Simulation summary

formula  space group  experimental value  method  remark  energy of formation [eV per atom]
OsRuB₄  Pmm2  -  PBE  doubtful: it includes the strain energy of another functional's geometry  -0.2
B1 lead telluride  -  formation enthalpy -70.6 kJ/mol (at 298 K)  r²SCAN+rVV10  doubtful: it includes the strain energy of another functional's geometry  -0.5
Na₄HF₃  Pm-3m  -  rev-vdW-DF2  -  -2.1
GaAlAsBi  R3m  -  LDA  -  -0.1
Co₃Pd  Imm2  -  PBE  doubtful: it includes the strain energy of another functional's geometry  0.1
Mg₄I₃Br₅  Cm  -  PBE+D3(BJ)  -  -1.6
ThS₃  P2₁/m  -  LDA  -  -1.6
zinc-blende BP  F-43m  formation enthalpy -29 kcal/mol (cubic, 295 K, from violet phosphorus)  PET-OMAD-S (machine-learned potential)  -  -0.4
Sb₄S₃Se₃  Pm  -  rev-vdW-DF2  -  -0.3
Sr₂ZrTiO₆  I4/m  -  LDA  doubtful: it includes the strain energy of another functional's geometry  -3.6
TiSe (titanium monoselenide)  Pnma  TiSe (phase not stated): formation enthalpy -222 kJ/mol (298.15 K, provisional value, uncertainty 42 kJ/mol, phase homogeneity range uncertain, calorimetry)  PW91  doubtful: it includes the strain energy of another functional's geometry  -1.1
Pb₂SnSe₃  Immm  -  PBEsol  -  -0.5
NaScAg2P2  P-62m  -  PBE  -  -0.6
Cs₂Zn₂B₂As₃PO₁₆  P1  -  LDA  -  -2.1
Fe₃NiP₂  Pmn2₁  -  r2SCAN  doubtful: it includes the strain energy of another functional's geometry  -0.4
GaAuS₃  Cc  -  PET-MAD-S 1.6 (machine-learned potential)  -  -0.4
Ti₃TaNb₂C₆  P2/m  -  PBEsol  -  -0.8
Al₄Sb₃Bi  Pmm2  -  PBEsol  -  -0.1
δ′-niobium nitride  -  NbN (phase not stated): formation enthalpy -237.7 kJ/mol, or -1.232 eV/atom (298 K)  PBEsol  doubtful: it includes the strain energy of another functional's geometry  -1.4
ZrMoN2  P-6m2  -  PBEsol  -  -1.1
CuPt-ordered InGaSb₂  R3m  -  LDA  doubtful: it includes the strain energy of another functional's geometry  -0.1
Al4PSbAs2  Pm  -  PBE+D3(BJ)  -  -0.4
Sn₃Ge₃Si₄  R3m  -  PET-OMAD-S (machine-learned potential)  -  0.1
Ta3N5  Cmcm  formation enthalpy -849.8 kJ/mol, or -1.101 eV/atom (powder, high-temperature oxide melt drop solution calorimetry)  PBE  doubtful: it includes the strain energy of another functional's geometry  -1.0